Calculated properties

Q: What does GGA-PBE give for zinc blende Si0.5Ge0.5 (-1.6% biaxial strain in the (110) plane) (remark: without LO-TO splitting)?
A: The highest-frequency Γ mode without LO–TO splitting is 411 cm-1.
When Si0.5Ge0.5 (diamond-type random alloy, Fd-3m) is measured, the highest zone-centre phonon is 490 cm⁻¹ (film, 300 K, Raman scattering).

Q: What does GGA-PBEsol give for LiPt2S3 (space group R-3m) (remark: without LO-TO splitting)?
A: The highest-frequency Γ mode without LO–TO splitting is 356 cm-1.

Q: What does r2SCAN meta-GGA give for B2 ScAg (space group Pm-3m) (remark: without LO-TO splitting)?
A: The highest-frequency Γ mode without LO–TO splitting is 166 cm-1.

Task: estimate the GGA-PBEsol result for CdCoO2 (space group P-4m2) (remark: not the ground state; without LO-TO splitting).
Answer: highest-frequency Γ mode without LO–TO splitting 451 cm-1

Task: estimate the GFN1-xTB (tight binding) result for WMoS2Se2 (space group Pm) (-4.5% biaxial strain in the (001) plane) (remark: doubtful: it relaxed to a cell whose proportions differ from the given one's by over 8%; without LO-TO splitting).
Answer: highest-frequency Γ mode without LO–TO splitting 417 cm-1

Q: What does GGA-PBE give for ordered Cd0.75Zn0.25 (space group Pm-3m) (remark: without LO-TO splitting)?
A: The highest-frequency Γ mode without LO–TO splitting is 121 cm-1.

Task: estimate the SevenNet-0+D3(BJ) (machine-learned potential) result for AsSbSTe2 (space group R3m) (remark: without LO-TO splitting).
Answer: highest-frequency Γ mode without LO–TO splitting 201 cm-1

Task: estimate the GGA-PBE result for GdNiSb (space group F-43m) (remark: without LO-TO splitting).
Answer: highest-frequency Γ mode without LO–TO splitting 159 cm-1

Task: estimate the PET-OMat-S (machine-learned potential) result for Ta2MoCo9 (space group R-3m) (remark: without LO-TO splitting).
Answer: highest-frequency Γ mode without LO–TO splitting 286 cm-1

Q: What does MACE-MPA-0 (machine-learned potential) give for MoTi3Ge4 (space group R3) (remark: without LO-TO splitting)?
A: The highest-frequency Γ mode without LO–TO splitting is 281 cm-1.

Q: What does r2SCAN meta-GGA give for half-Heusler yttrium platinum antimonide (remark: without LO-TO splitting)?
A: The highest-frequency Γ mode without LO–TO splitting is 184 cm-1.

Q: What does GGA-PBEsol give for ZrTiN2 (space group P4/mmm) (+1% uniaxial strain along [001]) (remark: without LO-TO splitting)?
A: The highest-frequency Γ mode without LO–TO splitting is 578 cm-1.